Computed values

## VTa4NbC6 (P-3m1)
r2SCAN meta-GGA results
cell parameter a: 3.133 Å
unit-cell parameter c: 15.24 Å
crystallographic density D_x: 12.04 g/cc
average nearest-neighbour interatomic distance: 2.198 Å

## Y3Zn2CdIn6 (C2/m), +1% strain applied along the [010] axis
r2SCAN meta-GGA results
cell parameter a: 11.03 Å
unit-cell edge length b: 6.456 Å
unit-cell parameter c: 7.767 Å
crystallographic density D_x: 7.202 g/cc
average nearest-neighbour interatomic distance: 3.149 Å
distance from yttrium to the closest atom in its first coordination shell: 3.146 Å

## Al3PAs2 (Imm2), -1.5% biaxial strain parallel to (001)
r2SCAN meta-GGA results
cell parameter a: 3.907 Å
unit-cell edge length b: 11.71 Å
unit-cell parameter c: 5.684 Å
crystallographic density D_x: 3.341 g/cc
average nearest-neighbour interatomic distance: 2.389 Å
distance from phosphorus to the closest atom in its first coordination shell: 2.362 Å

## TaW2Mo (Immm), at 16 GPa
r2SCAN meta-GGA results
cell parameter a: 3.133 Å
unit-cell edge length b: 4.420 Å
unit-cell parameter c: 8.922 Å
crystallographic density D_x: 17.33 g/cc
average nearest-neighbour interatomic distance: 2.700 Å
distance from tantalum to the closest atom in its first coordination shell: 2.709 Å

## Al4BSb5 (R3m)
r2SCAN meta-GGA results
cell parameter a: 4.246 Å
unit-cell parameter c: 52.44 Å
crystallographic density D_x: 4.426 g/cc
average nearest-neighbour interatomic distance: 2.555 Å

## NiCuTe (F-43m), at 5 GPa
r2SCAN meta-GGA results
cell parameter a: 5.749 Å
crystallographic density D_x: 8.735 g/cc
average nearest-neighbour interatomic distance: 2.489 Å
distance from tellurium to the closest atom in its first coordination shell: 2.489 Å
maximum first-shell Te–neighbour separation r_max: 2.489 Å
relative volume variation: -3.900 %

## Ga2AlP2As (I-4m2), -0.75% biaxial strain in the (001) plane
r2SCAN meta-GGA results
cell parameter a: 3.883 Å
unit-cell parameter c: 16.67 Å
crystallographic density D_x: 4.008 g/cc
average nearest-neighbour interatomic distance: 2.378 Å
distance from gallium to the closest atom in its first coordination shell: 2.370 Å
maximum first-shell Ga–neighbour separation r_max: 2.425 Å

## GeTiO4 (Cc), -2% biaxial strain parallel to (100)
r2SCAN meta-GGA results
cell parameter a: 5.676 Å
crystallographic density D_x: 2.598 g/cc
average nearest-neighbour interatomic distance: 1.746 Å
distance from oxygen to the closest atom in its first coordination shell: 1.734 Å
maximum first-shell O–neighbour separation r_max: 1.807 Å
ε_⊥ (normal to the (100) plane): 1.460 %

## Sr2RuZnO6 (C2/m)
r2SCAN meta-GGA results
cell parameter a: 9.628 Å
unit-cell edge length b: 5.554 Å
unit-cell parameter c: 5.620 Å
crystallographic density D_x: 5.944 g/cc
average nearest-neighbour interatomic distance: 2.050 Å
conventional unit-cell parameter β: 125.5 deg

## SiTe (Cmc21)
r2SCAN+rVV10 results
cell parameter a: 3.839 Å
unit-cell edge length b: 14.72 Å
unit-cell parameter c: 4.065 Å
crystallographic density D_x: 4.500 g/cc
average nearest-neighbour interatomic distance: 2.454 Å

## Na2Bi2O2SSe (P4mm), +1.5% uniaxial strain along [001]
r2SCAN meta-GGA results
cell parameter a: 4.025 Å
unit-cell parameter c: 9.536 Å
crystallographic density D_x: 6.523 g/cc
average nearest-neighbour interatomic distance: 2.541 Å
distance from sodium to the closest atom in its first coordination shell: 2.704 Å
maximum first-shell Na–neighbour separation r_max: 2.846 Å

## SeO2 (Pmc21), +2% uniaxial strain along [010]
HSE06+D3 results
cell parameter a: 5.066 Å
unit-cell edge length b: 4.591 Å
unit-cell parameter c: 7.722 Å
crystallographic density D_x: 4.103 g/cc
average nearest-neighbour interatomic distance: 1.675 Å
distance from oxygen to the closest atom in its first coordination shell: 1.616 Å
experimental value: unstrained SeO2 (selenolite, tetragonal, P42/mbc): density = 4.161 g/cm³ (299 K, X-ray diffraction)

## Pt2Si3 (P63/mmc)
GGA-PBEsol results
cell parameter a: 3.903 Å
unit-cell parameter c: 11.97 Å
crystallographic density D_x: 9.973 g/cc
average nearest-neighbour interatomic distance: 2.455 Å
experimental value: Pt2Si3 (P63/mmc): a = 3.841, c = 11.924 Å (film, X-ray diffraction)

## NiO2 (R-3m)
HSE06+D3 results
cell parameter a: 2.761 Å
unit-cell parameter c: 13.72 Å
crystallographic density D_x: 4.985 g/cc
average nearest-neighbour interatomic distance: 1.846 Å

## Fr2AsOF5 (I4mm)
r2SCAN meta-GGA results
cell parameter a: 6.383 Å
unit-cell parameter c: 9.622 Å
crystallographic density D_x: 5.354 g/cc
average nearest-neighbour interatomic distance: 2.096 Å
average F nearest-neighbor distance: 1.810 Å

## ordered Ta0.75Nb0.25 (Fm-3m)
r2SCAN meta-GGA results
cell parameter a: 6.609 Å
crystallographic density D_x: 14.63 g/cc
average nearest-neighbour interatomic distance: 2.862 Å

## SrHfO3 (R-3), -1% biaxial strain parallel to (0001)
r2SCAN meta-GGA results
cell parameter a: 5.591 Å
unit-cell parameter c: 16.21 Å
crystallographic density D_x: 7.130 g/cc
average nearest-neighbour interatomic distance: 2.122 Å
distance from oxygen to the closest atom in its first coordination shell: 2.043 Å
maximum first-shell O–neighbour separation r_max: 2.147 Å
experimental value: unstrained SrHfO3 (orthorhombic perovskite, Pnma): density = 7.6 g/cm³

## ZrSn2S2Se4 (P3m1), -2.4% uniaxial strain along [0001]
r2SCAN+D3(BJ) results
cell parameter a: 3.773 Å
unit-cell parameter c: 17.89 Å
crystallographic density D_x: 5.337 g/cc
average nearest-neighbour interatomic distance: 2.646 Å
distance from sulfur to the closest atom in its first coordination shell: 2.569 Å
maximum first-shell S–neighbour separation r_max: 2.604 Å

## Ca4GeSe5 (I4)
HSE06 hybrid DFT results
cell parameter a: 9.338 Å
unit-cell parameter c: 5.920 Å
crystallographic density D_x: 4.039 g/cc
average nearest-neighbour interatomic distance: 2.855 Å

## Y2Ni2Ga (Immm), -1.5% biaxial strain parallel to (001)
r2SCAN meta-GGA results
cell parameter a: 4.108 Å
unit-cell edge length b: 5.245 Å
unit-cell parameter c: 8.422 Å
crystallographic density D_x: 6.679 g/cc
average nearest-neighbour interatomic distance: 2.638 Å
distance from nickel to the closest atom in its first coordination shell: 2.466 Å

## NbS2 (R-3m), -1% biaxial strain parallel to (0001)
r2SCAN+D3(BJ) results
cell parameter a: 3.336 Å
unit-cell parameter c: 18.18 Å
crystallographic density D_x: 4.464 g/cc
average nearest-neighbour interatomic distance: 2.467 Å
distance from niobium to the closest atom in its first coordination shell: 2.467 Å
maximum first-shell Nb–neighbour separation r_max: 2.467 Å
experimental value: unstrained NbS2 (phase not stated): density = 4.4 g/cm³

## Ga3B2As4Sb (R3m)
r2SCAN meta-GGA results
cell parameter a: 3.834 Å
unit-cell parameter c: 47.54 Å
crystallographic density D_x: 5.370 g/cc
average nearest-neighbour interatomic distance: 2.266 Å

## Sc2Ag3 (I4/mmm), at 2.5 GPa
r2SCAN meta-GGA results
cell parameter a: 3.467 Å
unit-cell parameter c: 15.54 Å
crystallographic density D_x: 7.356 g/cc
average nearest-neighbour interatomic distance: 2.884 Å
distance from scandium to the closest atom in its first coordination shell: 2.872 Å
maximum first-shell Sc–neighbour separation r_max: 3.467 Å

## CdZn2Se3 (P3m1), at 4.5 GPa
HSE06 hybrid DFT results
cell parameter a: 4.027 Å
unit-cell parameter c: 9.986 Å
crystallographic density D_x: 5.684 g/cc
average nearest-neighbour interatomic distance: 2.443 Å
distance from selenium to the closest atom in its first coordination shell: 2.408 Å
maximum first-shell Se–neighbour separation r_max: 2.583 Å

## GaP (I4/m), at 1 GPa
GGA-PBEsol results
cell parameter a: 8.789 Å
unit-cell parameter c: 3.632 Å
crystallographic density D_x: 4.768 g/cc
average nearest-neighbour interatomic distance: 2.374 Å
average nearest-neighbor distance at the 9-coordinate Ga site: 2.900 Å
experimental value: GaP (cubic -43m, F-43m) at ambient pressure: density = 4130 kg/m³

## ZrSi2C3 (Imm2)
HSE06 hybrid DFT results
cell parameter a: 3.208 Å
unit-cell edge length b: 9.912 Å
unit-cell parameter c: 4.556 Å
crystallographic density D_x: 4.206 g/cc
average nearest-neighbour interatomic distance: 1.927 Å
distance from carbon to the closest atom in its first coordination shell: 1.877 Å

## BaCu2HfS4 (I222)
r2SCAN meta-GGA results
cell parameter a: 6.150 Å
unit-cell edge length b: 7.516 Å
unit-cell parameter c: 8.328 Å
crystallographic density D_x: 4.927 g/cc
average nearest-neighbour interatomic distance: 2.347 Å
distance from hafnium to the closest atom in its first coordination shell: 2.404 Å

## BBr3 (P63/m)
HSE06+D3 results
cell parameter a: 6.669 Å
unit-cell parameter c: 7.234 Å
crystallographic density D_x: 2.986 g/cc
average nearest-neighbour interatomic distance: 1.894 Å
distance from boron to the closest atom in its first coordination shell: 1.894 Å
maximum first-shell B–neighbour separation r_max: 1.894 Å
experimental value: a = 6.406, c = 6.864 Å (BCl3 type, 90 K), density = 3.41 g/cm³ (hexagonal, calculated from unit cell)

## scheelite-type BaMoO4 (I41/a)
r2SCAN meta-GGA results
cell parameter a: 5.616 Å
unit-cell parameter c: 12.75 Å
crystallographic density D_x: 4.908 g/cc
average nearest-neighbour interatomic distance: 1.935 Å
average nearest-neighbor distance around Ba (CN = 8): 2.769 Å
experimental value: a = 5.56 Å (powder XRD), density = 4.975 g/cm³ (298 K)

## Ba2CuO3 (Immm), -1% uniaxial strain along [001]
r2SCAN meta-GGA results
cell parameter a: 3.815 Å
unit-cell edge length b: 4.128 Å
unit-cell parameter c: 12.92 Å
crystallographic density D_x: 6.303 g/cc
average nearest-neighbour interatomic distance: 2.188 Å
distance from copper to the closest atom in its first coordination shell: 1.904 Å

## Zr2Ag3 (P4/nmm)
r2SCAN meta-GGA results
cell parameter a: 3.515 Å
unit-cell parameter c: 15.64 Å
crystallographic density D_x: 8.700 g/cc
average nearest-neighbour interatomic distance: 2.897 Å
distance from silver to the closest atom in its first coordination shell: 2.853 Å
maximum first-shell Ag–neighbour separation r_max: 3.515 Å

## TiIrAl (P-62m)
GGA-PBEsol results
cell parameter a: 7.236 Å
unit-cell parameter c: 2.952 Å
crystallographic density D_x: 9.941 g/cc
average nearest-neighbour interatomic distance: 2.605 Å